Computed values

r2SCAN+rVV10 gives monoclinic K2GaBiO4 (space group P2/m) a mean atomic volume of 14.6 Å³/atom.

GGA-PBEsol gives trigonal Ba3HfSnPbO9 (space group P3m1) a mean atomic volume of 14.6 Å³/atom.

r²SCAN gives cubic Nb2RuCu (space group Fm-3m) a mean atomic volume of 15.5 Å³/atom.

PET-OMAD-S+D3(BJ) (machine-learned potential) gives trigonal Sr3Ti2ZrO9 (space group P-3m1) ((0001)-plane biaxial strain: -2.4%) a mean atomic volume of 11.9 Å³/atom.

PBE0-1/3 gives cubic AlAsO4 (aluminum arsenate) (space group F-43m) a mean atomic volume of 19.7 Å³/atom. Experiment gives AlAsO4 (P3121) a volume of 13.68 Å³/atom (diffraction).

MACE-MPA-0 (machine-learned potential) predicts that orthorhombic Mg2Sc2Ni (space group Fmmm) has a mean atomic volume of 20.4 Å³/atom.

DFT-LDA gives hexagonal CuIn (space group P63/mmc) (uniaxial [1-100] strain of -3%) a mean atomic volume of 17.7 Å³/atom.

r²SCAN predicts that tetragonal GdIr2Ga2 (space group I4/mmm) (uniaxial [001] strain of -1%) has a mean atomic volume of 17.8 Å³/atom.

MACE-MPA-0+D3(BJ) (machine-learned potential) gives rhombohedral SrBi2HfO6 (space group R3) (under an applied pressure of 4 GPa) a mean atomic volume of 15.1 Å³/atom.

r²SCAN predicts that MoPt3 (space group Pm-3m) has a mean atomic volume of 15.4 Å³/atom.

GGA-PBEsol gives rhombohedral Ag2TlBiCl6 (space group R3) ((0001)-plane biaxial strain: +2%) a mean atomic volume of 27.4 Å³/atom.

MACE-MPA-0 (machine-learned potential) predicts that Ba2HfTaO6 (space group P4/mmm) has a mean atomic volume of 14.5 Å³/atom.